DFT results

The (100) surface plane of La₂Ni₂Zn (Immm, No. 71) (4.3 Å film) was studied in HSE12s+SOC (remark: doubtful: it includes the strain energy of another functional's geometry), where its γ_surf equals 0.90 J/m2. Within r²SCAN, the Hf_Mg defect in MgLa₂GeO₆ (R-3, No. 148) (1 in 4) is found to have a unit cell dimension a of 5.593 angstrom, a cell parameter along the c axis of 13.28 angstrom, a ⟨d⟩ from the doped site to its 6 NNs of 2.129 angstrom and a ΔV_atom/V_atom of 2.247 %. The (100) surface plane of UPS (P4/nmm, No. 129) (14.8 Å film) was studied in HSE (remark: doubtful: it includes the strain energy of another functional's geometry), where its γ_surf equals 1.04 J/m2. Within r²SCAN, LaPd (P21/m) is found to have a unit cell dimension a of 3.978 angstrom, a lattice parameter b of 4.643 angstrom, a cell parameter along the c axis of 5.893 angstrom, a crystallographic density Dx of 7.948 g/cc, a ⟨dNN⟩ of 3.058 angstrom and a mean Pd–neighbor distance (2 nearest neighbors) of 3.034 angstrom. The (100) surface plane of AuSn₅P₄ (I4/mmm, No. 139) (3.9 Å film) was studied in GGA-PBEsol, where its ⟨dNN⟩ equals 2.622 angstrom, its slab thickness d between the centres of the outermost atoms equals 2.706 angstrom and its minimum atomic pair distance r_min equals 2.570 angstrom. The V_Zr (q = 0) defect (4-fold site) in Zr₃PbO₈ (I-42m, No. 121) (24-atom cell) was studied in r2SCAN+rVV10, where its net spin magnetic moment per cell equals 4 Bohr magnetons and its highest spin moment of any atom equals 0.805 Bohr magnetons. The (10-10) surface plane of Ca₂Pd₆As₃ (P-62m, No. 189) (18.9 Å film) was studied in MGGAC, where its density of states N(E) averaged over approximately EF ± 0.2 eV equals 0.303 states/eV per atom. Within BEEF-vdW, a sheet of PtNb2Se6 (C2/m) (2 layers) is found to have a workfunction of 5.36 eV. Within mBEEF, the (100) surface plane of Ta₃Mo₅ (I4/mmm, No. 139) (11.2 Å film) (remark: doubtful) is found to have a density of states N(E) averaged over approximately EF ± 0.2 eV of 0.717 states/eV per atom. VPt₄SSe₉ (P3m1, No. 156) was studied in rVV10, where its density of states N(E) averaged over approximately EF ± 0.4 eV equals 0.372 states/eV per atom, its spin polarisation near the Fermi level equals 47.95 % and its highest spin moment of any atom equals 1.523 Bohr magnetons. Within AM05, As substituting for N in MgGeN2 (I-42d) (1 in 20) is found to have a calculated largest spacing between adjacent energy levels near the Fermi level of 1.784 eV and a calculated occupied-unoccupied gap of 1.784 eV. In experiments on MgGeN2 (Pna21), the band gap is 4.28 eV (film, optical transmittance). The (010) surface plane of LiO (Pnma, No. 62) (9.8 Å film) was studied in GGA-PBEsol, where its γ_surf equals 0.68 J/m2. Within r²SCAN, the Sn_Sb defect in BaCuSbSe₃ (P-1, No. 2) (1 in 6) is found to have an energy of substitution of -0.30 eV. Within LDA, MnRu₅Al₄ (P4/mmm, No. 123) is found to have a density of states N(E) averaged over approximately EF ± 0.2 eV of 0.753 states/eV per atom, a spin polarisation near the Fermi level of 22.11 % and a highest spin moment of any atom of 2.341 Bohr magnetons. Within PET-OMat-S (machine-learned potential), the (100) surface plane of MgNiSi (P4/nmm, No. 129) (3.8 Å film) is found to have a γ_surf of 1.15 J/m2. Within GGA-PBEsol, Yb₄H₄BrCl₃ (I4mm, No. 107) (remark: doubtful: it relaxed to a cell whose proportions differ from the given one's by over 8%) is found to have a shear sound speed (polycrystalline) of 1.841 km/s and a Debye temperature (elastic) of 240.6 K. Within PET-OMat-S (machine-learned potential), Na2LaYS4 (P2/m) is found to have a G_Hill of 25.24 GPa, an isotropic Young's modulus in the Voigt–Reuss–Hill (VRH) scheme of 62.81 GPa, a Poisson's ratio (Hill) of 0.244, a longitudinal sound velocity vl (polycrystalline) of 4.669 km/s, a shear sound speed (polycrystalline) of 2.717 km/s and a Debye temperature (elastic) of 309.4 K. La₃Ag₂Al₇ (R-3m, No. 166) was studied in r²SCAN, where its E_f equals -0.51 eV atom⁻¹. The V_Ga (q = 0) defect in MoNi₉Ga₂ (P4/mmm, No. 123) (48-atom cell) was studied in r²SCAN, where its density of states N(E) averaged over approximately EF ± 0.4 eV equals 0.809 states/eV per atom. Within SevenNet-l3i5 (machine-learned potential), the (10-11) surface plane of SrPtO₃ (R-3, No. 148) (9.2 Å film) is found to have a γ_surf of 0.98 J/m2. The Ga_Sn defect in CaMn₂SnO₆ (R3, No. 146) (1 in 4) was studied in r²SCAN, where its energy of substitution equals -0.18 eV. Zr₄CoNi₃Si₄ (Pm, No. 6) was studied in MS-PBEl (remark: doubtful: it includes the strain energy of another functional's geometry), where its E_f equals -0.88 eV atom⁻¹. The (100) surface of ScHfTaO6 (P42nm) (7.2 Å film) was studied in r²SCAN, where its ionisation energy equals 7.94 eV. Zr substituting for Ca in CaWO4 (C2/c) (1 in 4) was studied in GGA-PBEsol (remark: doubtful: it relaxed to a cell whose proportions differ from the given one's by over 8%), where its energy of substitution equals 1.98 eV.